SnSiS4 in I-4
functional: HSE06 hybrid DFT
calculated band gap: 3.38 eV

CuAl$_{3}$PN$_{5}$ in C222$_{1}$, #20
functional: DD-r2SCANH with spin-orbit coupling
calculated band gap: 3.55 eV

Ba4Mn4MoO3(PO4)(P2O7)3 in P1
functional: r2SCAN+U
calculated band gap: 0.85 eV

Lu7InNb8O31 in P1
functional: r2SCAN meta-GGA
calculated band gap: 1.74 eV

SnGe$_{4}$ in I4$_{1}$/a, #88
functional: HSE06 hybrid DFT
calculated band gap: 0.30 eV

RbY$_{5}$Te$_{14}$ in C2/c, #15
functional: HSE06 hybrid DFT
calculated band gap: 0.00 eV

Be$_{19}$Sn$_{3}$Ge$_{20}$P$_{38}$ in P2, #3
functional: r2SCANh
calculated band gap: 1.17 eV

Zn10PdO12 in C2/m
functional: HSE06 hybrid DFT
calculated band gap: 2.97 eV

PbCdTeO$_{6}$ in P$\bar{3}$1c, #163
functional: HSE06 hybrid DFT
calculated band gap: 2.19 eV

Na$_{2}$Ba$_{5}$Mg$_{3}$H$_{18}$ in R$\bar{3}$, #148
functional: DD-RSH-CAM with spin-orbit coupling
calculated band gap: 4.13 eV

CsK$_{3}$Ba$_{8}$O$_{10}$ in P$\bar{3}$m1, #164
functional: HSE06 hybrid DFT
calculated band gap: 2.07 eV

SiTeS in P2$_{1}$/c, #14
functional: G0W0 with spin-orbit coupling
calculated band gap: 3.26 eV

Ba$_{16}$Ga$_{6}$O in C2, #5
functional: r2SCAN meta-GGA
calculated band gap: 0.00 eV

HgWSe$_{2}$ in P$\bar{6}$m2, #187
functional: HSE06 hybrid DFT
calculated band gap: 0.85 eV

BeGa$_{2}$Te$_{4}$ in I$\bar{4}$, #82
functional: DD-r2SCANH with spin-orbit coupling
calculated band gap: 1.42 eV

MgTiGe3O9 in P-1
functional: DD-r2SCANH with spin-orbit coupling
calculated band gap: 5.63 eV

RbSb in P21/c
functional: HSE06 hybrid DFT
calculated band gap: 1.20 eV
expt.: RbSb (phase not stated): band gap 0.88 eV

MoMn$_{7}$Sb$_{4}$ in P4mm, #99
functional: r2SCAN meta-GGA
calculated band gap: 0.00 eV

CsAsO$_{3}$ in Pbcm, #57
functional: HSE06 hybrid DFT
calculated band gap: 5.12 eV

Hf$_{7}$Ta$_{5}$N$_{18}$ in P3, #143
functional: r2SCAN meta-GGA
calculated band gap: 0.00 eV

MgGaBr3 in Pnma
functional: DD-r2SCANH with spin-orbit coupling
calculated band gap: 4.43 eV

SrNb2O6 in Amm2
functional: HSE06 hybrid DFT
calculated band gap: 3.34 eV
expt.: SrNb2O6 (P21/c): band gap 4.18 eV (powder, UV-vis diffuse reflectance absorption edge)

Sr$_{23}$CePoTe$_{7}$O$_{48}$ in P$\bar{1}$, #2
functional: r2SCANh
calculated band gap: 1.72 eV

Rb$_{3}$LaIrO$_{6}$ in R$\bar{3}$c, #167
functional: HSE06 hybrid DFT
calculated band gap: 2.05 eV

CuZnTiO$_{4}$ in P4$_{1}$22, #91
functional: HSE06 hybrid DFT
calculated band gap: 3.63 eV

KSr$_{3}$N$_{6}$ in P4/nmm, #129
functional: r2SCAN+rVV10
calculated band gap: 0.00 eV

La$_{2}$Tl in Pnma, #62
functional: r2SCAN meta-GGA
calculated band gap: 0.00 eV

GaSe in C2/m, #12
functional: HSE06 hybrid DFT
calculated band gap: 2.06 eV
expt.: GaSe (layered): band gap 2.05 eV (300 K, direct)

AgAlSn$_{2}$S$_{4}$ in P2$_{1}$/c, #14
functional: HSE06 hybrid DFT
calculated band gap: 2.44 eV

HAsO3 in C2/c
functional: HSE06 hybrid DFT
calculated band gap: 4.74 eV

CsRbY$_{2}$Ti$_{3}$O$_{10}$ in P$\bar{1}$, #2
functional: r2SCAN meta-GGA
calculated band gap: 2.59 eV

LiFePO4 in Pnma
functional: HSE06 hybrid DFT
calculated band gap: 4.15 eV